First-principles data

LaCuO3 (Pbcm)
functional: DFT-r2SCAN
largest phonon frequency in the Brillouin zone: 680 cm-1
highest LO phonon frequency at Γ: 680 cm-1
phonon band center: 329 cm-1
ΘD from the first moment of the phonon DOS: 632 K
largest phonon band gap: 0 cm-1
zero-point vibrational energy (ZPVE): 61.2 meV per atom

cubic double perovskite WMgSr2O6, hole transport
functional: r2SCAN + SOC
Seebeck coefficient S at T = 900 K and doping concentration 1e+18 cm⁻³: 847 uV/K
Seebeck coefficient S at T = 900 K and doping concentration 1e+19 cm⁻³: 649 uV/K
Seebeck coefficient S at T = 900 K and doping concentration 1e+20 cm⁻³: 451 uV/K
Seebeck coefficient S at T = 900 K and doping concentration 1e+21 cm⁻³: 253 uV/K

Ag2InBSe4 (I-4)
functional: DFT-r2SCAN
electron Fröhlich parameter αe: 0.299
electron-polaron binding energy Eb: 6.6 meV
e⁻ polaron eff. mass: 0.12 m_0
Fröhlich polaron coupling constant for holes: 0.744
hole polaron binding energy: 17 meV
hole polaron effective mass: 0.79 m_0

trigonal BiCaSbO6 (P-31c), at 600 K
functional: DFT-r2SCAN
50% thermal conductivity accumulation frequency: 61 cm-1
90% thermal conductivity accumulation frequency: 192 cm-1

hexagonal Ca4OCl6 (P63mc)
functional: DFT-r2SCAN
remark: signs depend on the cell's orientation
r51 (electronic contribution): -0.06 pm/V
r33 (electronic contribution): 0.06 pm/V
r13 (electronic contribution): -0.06 pm/V

LiCuO (I4/mmm)
functional: r2SCAN + SOC
remark: The undoped crystal's own electrons and holes change the coefficient by 10 μV/K or more up to 10¹⁸ per cm³ at 900 K, and the second set's often at heavier doping and lower temperature too. Those values hang on the gap, and on giving electrons and holes the same relaxation time. r2SCAN usually makes a gap too narrow. HSE06 gives these bands a gap of 2.29 eV
intrinsic S at 900 K: -735 uV/K

Ga7AlSb8 (F-43m)
functional: r2SCAN+rVV10
one-dimensional rms displacement of Ga atoms at 0 K: 0.045 Å
one-dimensional rms displacement of Al atoms at 0 K: 0.054 Å
one-dimensional rms displacement of Sb atoms at 0 K: 0.039 Å

cubic TaAlBa2O6 (Fm-3m)
functional: DFT-r2SCAN
largest phonon frequency in the Brillouin zone: 782 cm-1
phonon band center: 334 cm-1
ΘD from the first moment of the phonon DOS: 641 K
largest phonon band gap: 83 cm-1
zero-point vibrational energy (ZPVE): 62.1 meV per atom
heat capacity per unit mass at constant volume and 298 K: 0.340 J g⁻¹ K⁻¹

triclinic Ta2Sr6O11 (P1)
functional: DFT-r2SCAN
highest thickness-shear piezoelectric coupling K²: 0.6 %
maximum effective transverse piezoelectric coefficient e31,f: 0.23 C/m²
maximum thin-film energy harvesting figure of merit: 0.37 GPa

monoclinic TaInBaO5 (C2/c)
functional: DFT-r2SCAN
frequency ω of the strongest infrared-active mode: 496 cm-1
integrated molar absorption coefficient of the strongest IR band: 1540 km/mol
total integrated IR intensity: 9446 km/mol
highest infrared-active longitudinal optical mode frequency: 737 cm-1

Na3OCl (Pm-3m), electrons
functional: r2SCAN + SOC
Seebeck coefficient S at T = 300 K and doping concentration 1e+18 cm⁻³: -371 uV/K
Seebeck coefficient S at T = 300 K and doping concentration 1e+19 cm⁻³: -183 uV/K
Seebeck coefficient S at T = 300 K and doping concentration 1e+20 cm⁻³: -54 uV/K

hexagonal MoTe2 (P-6m2)
functional: r2SCAN and r2SCAN+rVV10
electronic dielectric constant: 15.2
ε_ion: 1.09
n: 3.90
double refraction: 1.475
optical reflectivity at photon energies below Eg: 0.350
αe: 15.4 Å³ per formula unit
experimental value: MoTe2 (2H, P63/mmc): electronic permittivity = 8.4 (along c, from reflectance at 1.6 um, at liquid-nitrogen temperature), refractive index = 3.3 (at 1550 nm, along c, spectroscopic ellipsometry); MoTe2 (P63/mmc): size of the birefringence = 1.54 (roughly, negative, for light of 1,550 nm, by spectroscopic ellipsometry, on exfoliated multilayer flakes)